Calculated properties

## CeAl2 (Fd-3m)
revTPSS results
Ce spin moment: 0.77 μ_B
observed: ordered moment 0.8 μB (for Ce, approximate amplitude of sinusoidally modulated moment (spin density wave))

## Co3CeB2 (P6/mmm)
RPBE results
Ce spin moment: 0.00 μ_B
Co spin moment: 0.00 μ_B

## Cu2CeSi2 (I4/mmm)
vdW-DF2 results
Ce spin moment: 0.83 μ_B
observed: ordered moment 0.1 μB (ThCr2Si2 type, for Ce, A-type, slight Si excess, spin-density wave, approximate)

## monazite CePO4
B3LYP results
Ce spin moment: 0.95 μ_B

## zircon-type VCeO4
r2SCAN+rVV10 results
Ce spin moment: 0.84 μ_B

## RhCeAs (Pnma)
HSE06+D3 results
Ce spin moment: 0.96 μ_B

## Os4CeP12 (Im-3)
r2SCAN+D4 results
Ce spin moment: 0.54 μ_B

## CeB6 (Pm-3m)
r2SCAN+rVV10 results
Ce spin moment: 0.93 μ_B
observed: ordered moment 0.7 μB (CaB6 type, for Ce, 1.3 K)

## NiCeC2 (Amm2)
LDA results
Ce spin moment: 0.00 μ_B
observed: ordered moment 0.25 μB (orthorhombic NiCeC2 type, for Ce, neutron diffraction)

## WCeO4Cl (Pc)
BLYP results
Ce spin moment: 0.93 μ_B

## CeRu4P12 (Im-3)
OFR2 results
Ce spin moment: 0.00 μ_B

## CdCeCsSe3 (Cmcm)
revTPSS results
Ce spin moment: 0.99 μ_B